Calculated properties

At the WC level, YMn3Al4O12 [Im-3] (remark: not the ground state) shows a largest local magnetic moment (spin contribution) of 3.196 μ_B.
At the mBEEF level, a sheet of VS2 [Cmce] (1 layer) shows a largest local magnetic moment (spin contribution) of 1.131 μ_B.
At the B1WC level, Ge substituting for As (site 1 of 2) in Ba8AgAs5 [I-4] (20% Ge) (remark: doubtful: differences from other cells or methods may come from unequal k-meshes, smearings or other settings) shows a largest local magnetic moment (spin contribution) of 0.270 μ_B.
According to optB88-vdW, RuAgF6 [P-31c, no. 163] has a largest local magnetic moment (spin contribution) of 1.906 μ_B.
At the r2SCAN+rVV10 level, HNiOCl (11-20) [P6_3mc, no. 186] (5.0 Å film) shows a largest local magnetic moment (spin contribution) of 1.662 μ_B.
According to HSE06, Mn2PdPtTe8 [C2/m] has a largest local magnetic moment (spin contribution) of 3.799 μ_B.
According to LDA+U, NiWO4 [C2/m] has a largest local magnetic moment (spin contribution) of 1.685 μ_B. Experimentally, NiWO4 (P2/c) has an ordered moment of 2.25 μB (single crystal, for Ni, single-crystal neutron diffraction).
At the PBEsol level, Cs2NiCl5 [I4mm, no. 107] shows a largest local magnetic moment (spin contribution) of 0.646 μ_B.
At the PBEsol level, Rb3CrF6 [Fm-3m, no. 225] shows a largest local magnetic moment (spin contribution) of 2.495 μ_B.
At the PBEsol level, Rb3ErP2O8 [P-3m1] shows a largest local magnetic moment (spin contribution) of 2.891 μ_B.
At the SCAN+rVV10 level, alpha-copper(II) orthovanadate shows a largest local magnetic moment (spin contribution) of 0.691 μ_B.
According to r2SCAN, Br_O (next to 2 Sc and 1 Ta) in wolframite-type scandium tantalate [P2/c, no. 13] (1 in 16) (remark: doubtful: differences from other cells or methods may come from unequal k-meshes, smearings or other settings) has a largest local magnetic moment (spin contribution) of 0.275 μ_B.
At the LDA level, K_Ra in Ra2ZrSnO6 [Fm-3m, no. 225] (1 in 8) shows a largest local magnetic moment (spin contribution) of 0.037 μ_B.
At the r2SCAN level, CuSnF6 [P-1] shows a largest local magnetic moment (spin contribution) of 0.810 μ_B.
According to PBEsol, V5O12 [P1, no. 1] has a largest local magnetic moment (spin contribution) of 0.425 μ_B.
At the HSE06 level, Fe5Co3Pd2 (101) [P4/mmm, no. 123] (5.4 Å film) (remark: doubtful: the result may have an error that comes from the set-up or the analysis) shows a largest local magnetic moment (spin contribution) of 3.475 μ_B.
At the rVV10 level, a two-dimensional (2D) nanosheet of MnPdO4 [C2/m, no. 12] (1 layer) (remark: not the ground state) shows a largest local magnetic moment (spin contribution) of 2.591 μ_B.
At the TASK level, rhombohedral holmium oxyfluoride (0001) (6.3 Å film) shows a largest local magnetic moment (spin contribution) of 3.876 μ_B.
According to r2SCAN, Lu substituting for Ba in Ba2LaRuO6 [R-3] (1 in 6) (remark: not the ground state) has a largest local magnetic moment (spin contribution) of 1.698 μ_B.
According to r2SCAN+rVV10, NaLa2FeO6 [R-3, no. 148] has a largest local magnetic moment (spin contribution) of 2.480 μ_B.
According to HISS, a (100)-oriented film of GdVO4 (gadolinium vanadate) (about 7 Å thick) has a largest local magnetic moment (spin contribution) of 6.924 μ_B.
According to r2SCAN, LiHoSe2 [R-3m, no. 166] has a largest local magnetic moment (spin contribution) of 3.922 μ_B.
According to PBEsol, Li3NdBi2 (11-20) [P-3m1, no. 164] (4.7 Å film) (remark: doubtful: differences from other cells or methods may come from unequal k-meshes, smearings or other settings) has a largest local magnetic moment (spin contribution) of 3.291 μ_B.
According to HSE12, the (110) surface plane of Mn2As2O7 (manganese(II) pyroarsenate) [C2/m, no. 12] (5.2 Å film) (remark: not the ground state) has a largest local magnetic moment (spin contribution) of 4.612 μ_B.